DFT results

Calculations on a two-dimensional crystal of GeSb<sub>2</sub>Se<sub>2</sub>Te<sub>2</sub> with r2SCAN+rVV10 (remark: doubtful) yield an electron affinity of 5.33 eV.
Calculations on bcc Ca with PET-MAD-S 1.6 (machine-learned potential) yield an atomic volume of 42.8 A^3/atom. As measured, Ca (Fm-3m) has a volume of 43.34 Å³/atom (diffraction).
With DFT-PBEsol, we obtain for a two-dimensional crystal of ReSSe a softest optical mode frequency at q = 0 (negative if unstable) of 152.6 cm-1.
With r2SCAN0, we obtain for ordered Al<sub>0.5</sub>Ga<sub>0.5</sub>As [Cm, no. 8] (remark: doubtful: it includes the strain energy of another functional's geometry) an energy relative to the Cm ordering of -0.212 meV atom⁻¹.
Calculations on δ-AuSn [P63/mmc] with DFT-PBEsol yield a Debye temperature Θ<sub>D</sub> from the average sound velocity of 168.9 K.
With DFT (r2SCAN), we obtain for Ni3Si [Pm-3m] (remark: doubtful) a mean density of states in a window of roughly ±0.2 eV centred on E<sub>F</sub> of 0.461 states/eV per atom.
Calculations on B1 LaS with DFT (r2SCAN) yield a mean density of states in a window of roughly ±0.2 eV centred on E<sub>F</sub> of 0.553 states/eV per atom, a ⟨v<sub>F</sub>⟩ of 7.231 10⁵ m/s, a Hill-averaged shear modulus G<sub>H</sub> of 42.53 GPa, a Hill-averaged Young's modulus of 109.1 GPa, a stiffness matrix element C11 of 201.8 GPa and a stiffness matrix element C12 of 24.48 GPa.
With DFT (r2SCAN), we obtain for ordered In<sub>0.5</sub>Ga<sub>0.5</sub>As [P3m1, no. 156] (+1.6% (0001) biaxial strain, out-of-plane dimension fixed) a strain energy per atom of 6.028 meV atom⁻¹ and a mean in-plane stress σ<sub>∥</sub> (positive = tensile) of 2.263 GPa.
Calculations on SnPb<sub>2</sub>I<sub>6</sub> [P3m1, no. 156] (+4.5% biaxial strain parallel to (0001)) with rev-vdW-DF2 yield an electron band mass of 0.40 mₑ.
Calculations on ordered Ga<sub>0.5</sub>Al<sub>0.5</sub> [R-3m, no. 166] with rSCAN yield a mean density of states in a window of roughly ±0.2 eV centred on E<sub>F</sub> of 0.376 states/eV per atom and a ⟨v<sub>F</sub>⟩ of 15.10 10⁵ m/s.
With r2SCAN+D3(BJ)-ATM, we obtain for NbHfSr<sub>2</sub>O<sub>6</sub> [P4/mmm, no. 123] an atomic volume of 13.5 A^3/atom.
Calculations on ordered Ge<sub>2.5</sub>Si<sub>0.5</sub>N<sub>4</sub> [R-3m, no. 166] with AM05 yield a calculated min. direct gap of 2.106 eV.
Calculations on CrInO<sub>3</sub> [Pna2<sub>1</sub>, no. 33] (+2.4% (100) biaxial strain, out-of-plane dimension fixed) with DFT-PBE yield an electron band mass of 0.34 mₑ.
With SevenNet-l3i5 (machine-learned potential), we obtain for TaSiC2 [P3m1] an atomic volume of 12.4 A^3/atom.
With BLYP, we obtain for Ba2YNbO6 [Fm-3m] an atomic volume of 16.0 A^3/atom. Experiment gives it a volume of 14.99 Å³/atom (diffraction).
Calculations on BaS [Fm-3m, no. 225] (keeping the PbS lattice) with hybrid DFT (HSE06) yield a calculated min. direct gap of 2.435 eV. Experimentally, unstrained BaS (NaCl type, Fm-3m) has a smallest direct gap of 3.94 eV (single crystal, 2 K, direct gap at X point).
With GW (G0W0 from PBE), we obtain for wurtzite MgTe [P6<sub>3</sub>mc, no. 186] (+2% biaxial strain parallel to (11-20)) a calculated bandgap of 3.50 eV. Experimentally, unstrained MgTe (β, wurtzite, P63mc) has a band gap of 3.49 eV (direct).
With DFT-PBEsol, we obtain for Ga4PbSi [R3m] (-2% uniaxial strain along [0001]) an atomic volume of 20.7 A^3/atom.
With DFT-PBE, we obtain for a two-dimensional crystal of C (remark: without LO-TO splitting) a maximum zone-center phonon frequency (no LO-TO splitting) of 1570 cm-1.
Calculations on GeSi<sub>5</sub> [I-4m2, no. 119] (-1.5% biaxial strain parallel to (001)) with GFN1-xTB (tight binding) (remark: without LO-TO splitting) yield a maximum zone-center phonon frequency (no LO-TO splitting) of 451 cm-1.
With DFT (r2SCAN), we obtain for Al<sub>10</sub>CrW [P312, no. 149] an atomic volume of 14.7 A^3/atom.
With DFT-PBE, we obtain for Mg2TlIn [F-43m] (remark: without LO-TO splitting) a maximum zone-center phonon frequency (no LO-TO splitting) of 160 cm-1.
With MACE-MPA-0 (machine-learned potential), we obtain for SrMnPbBi [I4/mmm] (remark: not the ground state) a Hill-averaged shear modulus G<sub>H</sub> of 15.42 GPa, a Hill-averaged Young's modulus of 39.44 GPa, a stiffness matrix element C11 of 51.33 GPa, a stiffness matrix element C12 of 21.96 GPa, a stiffness matrix element C13 of 20.39 GPa and a stiffness matrix element C33 of 41.50 GPa.
With DFT (LDA), we obtain for zinc-blende ZnSe [F-43m, no. 216] (-3% biaxial strain parallel to (001)) an atomic volume of 21.3 A^3/atom. Experimentally, unstrained ZnSe (F-43m) has a volume of 22.55 Å³/atom (diffraction).